Computed values

Hf3SnO8 [P4/mmm], on the lattice of Hf3GeO8 by PBEsol0 -> computed smallest direct gap 4.001 eV
B3 Ga1 N2 P2 [Pmm2], at 8 GPa by rVV10 -> computed smallest direct gap 0.768 eV
Ge1 O6 Si2 [C222] by HSEsol -> computed smallest direct gap 6.513 eV
HfSe2 (hafnium diselenide) [P42/nmc] by PBE (remark: doubtful: the gap is so narrow that the bands may be crossed or inverted) -> computed smallest direct gap 0.160 eV [experiment: HfSe2 (1T, P-3m1): smallest direct gap = 2.02 eV (reflectivity)]
Al1 Ga1 In1 N3 [Imm2], +3.6% equibiaxial strain in (001), other strain components zero by PBEsol+D3(BJ) -> computed smallest direct gap 0.900 eV
Co1 In2 Na3 O6 [C2/m] by HSE03 -> computed smallest direct gap 4.018 eV
ordered Ge0.25Si0.75 [P3m1], (0001)-plane biaxial strain: -3% by PBE -> computed smallest direct gap 0.973 eV
ordered CdSe0.25Te0.75 [Cm], (100)-plane biaxial strain: -2.4% by r2SCAN -> computed smallest direct gap 0.864 eV
ordered Cd0.5Zn0.5Se [P3m1] by PW91 -> computed smallest direct gap 0.725 eV [experiment: Cd0.5Zn0.5Se (alloy, F-43m): band gap = 2.1 eV (experimental value quoted from Adachi's 2009 compilation)]
ordered AlAs0.5Sb0.5 [Pmn21], -4.5% strain along [010], no Poisson relaxation by GW (G0W0@PBE) -> computed smallest direct gap 1.308 eV
LaLuO3 [P63/mmc], on the lattice of YLuO3 by HSE06 -> computed smallest direct gap 5.424 eV [experiment: LaLuO3 (Pnma): optical gap = 5.6 eV (at an unstated temperature, on a single crystal)]
Ba1 Se2 Zn1 [P3m1], at 0.5 GPa by HSE06@PBE -> computed smallest direct gap 1.787 eV
H4 O3 Sr1 [Pmc21], (100)-plane biaxial strain: +1.6% by revPBE+D3(BJ) -> computed smallest direct gap 4.759 eV
MoS2 (molybdenum disulphide), freestanding sheet, εyy = +1.6%, other strain components zero, y in-plane and ⊥ shortest lattice vector by LDA -> computed smallest direct gap 1.795 eV
K2 Li8 Nb1 O10 Ta1 [P1], +1.6% equibiaxial strain in (010), other strain components zero by optB86b-vdW -> computed smallest direct gap 4.182 eV
Mo1 S2 Se2 W1 [P3m1] by GLLB-SC -> computed smallest direct gap 1.522 eV [experiment: Mo1 S2 Se2 W1 (alloy, P63/mmc): optical gap = 1.74 eV (nanostructure, UV-Vis absorbance)]